Computed values

[WC] orthorhombic Ni3PtFe2Mn2 (#38), +0.5% strain applied along the [100] axis: electronic density of states near the Fermi level (within about 0.2 eV) = 0.880 states/eV per atom, spin polarization P close to the Fermi level = -31.15 %, maximum site-projected spin moment = 3.113 μ_B
[PBE+D3(BJ)] trigonal MoReS2Te2 (#156), +1.6% biaxial strain parallel to (0001): calculated band gap = 0.0 eV
[LDA] GaHgSSe, atomically thin sheet, biaxial in-plane strain ε = +2%: electronic density of states near the Fermi level (within about 0.2 eV) = 0.384 states/eV per atom, total energy per atom referenced to zero strain = 5.807 meV atom⁻¹, mean in-plane stress (σ_xx + σ_yy)/2 (negative in compression) = 1.809 N/m
[GGA-PBEsol] cubic Li (#225), +2% biaxial strain parallel to (111): electronic density of states near the Fermi level (within about 0.2 eV) = 0.497 states/eV per atom, Fermi-surface average of v_F = 7.999 10⁵ m/s, total energy per atom referenced to zero strain = 1.781 meV atom⁻¹, avg. in-plane stress (+ = tension) = 0.605 GPa
[SevenNet-0 (machine-learned potential)] trigonal SnInAg2 (#156), -2% biaxial strain parallel to (0001): mean atomic volume = 22 Å³ per atom
[LDA] tetragonal InGaLa2O6 (#123): formation enthalpy = -2.8 eV/atom
[GGA-PBEsol] Ba2TiSnO6 (Fm-3m), -1.2% biaxial strain in the (001) plane: static k value = 30
[r²SCAN] orthorhombic PtCuW2 (#25): mean atomic volume = 15 Å³ per atom
[PBEsol+D3(BJ)] willemite-II Si3N4 (I-43d), at 20 GPa: mean atomic volume = 9 Å³ per atom [experiment: Si3N4 (P63/m) at ambient pressure: volume 10.39 Å³/atom (150 K, diffraction)]
[PET-OMat-S (machine-learned potential)] AuGaTe2 (R-3m): C44 = 32.24 GPa, Voigt-Reuss-Hill Poisson ratio ν_VRH = 0.306, aggregate compressional wave velocity V_P = 3.205 km/s, aggregate shear-wave velocity V_S = 1.696 km/s, Θ_D (elastic) = 192.7 K
[GGA-PBEsol] hexagonal CrMo3N4 (#187), +1.6% biaxial strain parallel to (0001): (0001) out-of-plane strain = -0.841 %
[PET-OMat-S (machine-learned potential)] AlCoPtNi (Pmm2): K_0 = 180 GPa